Calculated properties

O4TiZr(100) surface (space group I-4m2), 7.8 Å thick
functional: DFT (PBEsol)
electron affinity (EA): 3.85 eV

CdTe2Zn (space group I-42d), V_Zn[0], 32-atom supercell, referenced to the pure elements
functional: DFT (PBEsol)
remark: doubtful
formation enthalpy: 2.13 eV

2H-S2Sn, sheet, number of layers: 1
functional: PET-MAD-S 1.6+D3(BJ) (machine-learned potential)
formation energy from the elements: -0.53 eV/atom

BiSbSe2Te (space group R3m), sheet, number of layers: 1
functional: PBE+D3(BJ)
computed bandgap: 0.91 eV
experiment: bulk BiSbSe2Te (alloy, R-3m): band gap 0.26 eV (5 K, onset of infrared transmittance)

MgO5Zn4 (space group R3m), V_Zn[0] (site 2 of 4), 30-atom simulation cell
functional: DFT (PBEsol)
remark: doubtful: the moment doesn't fit the electron count, so bands are partly filled on this k-mesh
total magnetic moment per cell: 1.752 Bohr magnetons
highest spin magnetic moment among all atomic sites: 0.297 Bohr magnetons

orthorhombic CMo2(010) surface, 6.1 Å thick
functional: DFT (PBEsol)
DOS near E_F (about ±0.2 eV): 0.772 states/eV per atom

ZrTi3O8 (space group Pm), neutral O vacancy (site 6 of 8), 24-atom cell, from the pure elements
functional: MACE-MPA-0 (machine-learned potential)
remark: doubtful
formation enthalpy: 5.93 eV

BaO3Ta (space group Pm-3m), Nb_Ta, 12.5% Nb-doped
functional: r2SCAN meta-GGA
unit-cell parameter a: 4.097 Å
average distance from the impurity site to the 6 nearest atoms: 2.083 Å
volume change per atom: 0.132 %

CoRh(11-20) surface (space group R-3m), 9.1 Å thick
functional: r2SCAN meta-GGA
DOS near E_F (about ±0.2 eV): 0.913 states/eV per atom
spin polarisation of the electronic states near the Fermi level: -59.40 %
highest spin magnetic moment among all atomic sites: 2.167 Bohr magnetons

GaSSeTl, S_Se[0] in a sheet, 36-atom supercell, referenced to the pure elements
functional: SCAN
remark: doubtful: it includes the strain energy of another functional's geometry
formation enthalpy: -0.08 eV

Co3InSnS2 (space group R-3m), neutral Co-on-In antisite, 28-atom cell
functional: DFT (PBEsol)
computed occupied-unoccupied gap: 0.000 eV

double perovskite NiO6Sr2W(100) surface (space group I4/m), 11.2 Å thick
functional: r2SCAN+rVV10
remark: not the ground state
highest spin magnetic moment among all atomic sites: 1.614 Bohr magnetons

C3Ti2V (space group Immm)
functional: rev-vdW-DF2
DOS near E_F (about ±0.2 eV): 0.333 states/eV per atom

GaAlN2 (space group R-3m), (11-20) surface, 8.9 Å film
functional: DFT-LDA
remark: doubtful: it includes the strain energy of another functional's geometry
E_surf: 2.60 J m⁻²

Bi4GeSnTe8 (space group C2/m), sheet, number of layers: 1
functional: r2SCAN+rVV10
E_vac − E_VBM: 5.08 eV

Al3FeNi2 (space group P-3m1)
functional: DFT (PBEsol)
formation energy from the elements: -0.57 eV/atom

SSeSn(110) surface (space group I41md), 10.6 Å thick
functional: HSE06 hybrid DFT
computed lowest direct band-gap energy E_dir: 1.326 eV

AlInN4Sc2 (space group P2/m), Sr_Sc (site 1 of 2), -0.5% biaxial strain in the (001) plane (indexed on the ordered cell), 1 in 8
functional: DFT (PBE)
remark: doubtful: it includes the strain energy of another functional's geometry
ΔE_sub: 6.18 eV

PdSe2 (space group Pa-3), S substituting for Se, 1 in 16
functional: DFT (PBE)
DOS near E_F (about ±0.4 eV): 0.578 states/eV per atom

Mg2N3P5Si4Zn2 (space group P1)
functional: DFT (PBE)
atomic volume: 16.2 Å^3/atom

Pb2STe (space group R-3m)
functional: DFT (PBEsol)
hole effective mass m_h* harmonically averaged over directions: 0.105 m_e

Ba2NbO12Pb2Zr3 (space group I4mm)
functional: DFT (PBE)
remark: doubtful: it includes the strain energy of another functional's geometry
ΔH_mix relative to BaPbNb2O6 (P4/mmm) and BaPbZr2O6 (P4/mmm): 17.18 meV atom⁻¹

HfNb2CN2 (space group P-3m1)
functional: MACE-MPA-0 (machine-learned potential)
atomic volume: 11.4 Å^3/atom

MoTe4W (space group Pmn21), sheet, 2 monolayers
functional: PBE+D3(BJ)
cleavage energy E_cl: 0.60 J m⁻²